Calculated properties

Ba2IrRhSb2F2 (P-4m2, No. 115)
functional: vdW-DF3-opt2
DOS near E_F (about ±0.2 eV): 0.554 states/eV per atom

PbPd6Bi (P4/mmm, No. 123)
functional: r2SCAN meta-GGA
calculated band gap: 0.00 eV

D1a WNi4
functional: r2SCAN meta-GGA
enthalpy of formation: -0.06 eV per atom

Mg2SnGeO4 (Cm)
functional: DFT (PBEsol)
enthalpy of formation: -1.79 eV per atom

NiGa3 (P42/mnm)
functional: PET-OMat-S (machine-learned potential)
remark: without LO-TO splitting
top zone-centre optical mode: 281 1/cm

MoReS4 (P-3m1)
functional: rev-vdW-DF2
enthalpy of formation: -0.71 eV per atom

Si (P4_32_12, No. 96)
functional: GFN1-xTB (tight binding)
atomic volume: 20.2 Å3/atom
measured: Si (Fd-3m): volume 20.02 Å³/atom (diffraction)

HfZrPd6 (P4/mmm, No. 123)
functional: DFT (PBEsol)
remark: doubtful: the average over energy may be far from the value at the Fermi level itself, and can even change the other way
DOS near E_F (about ±0.4 eV): 0.598 states/eV per atom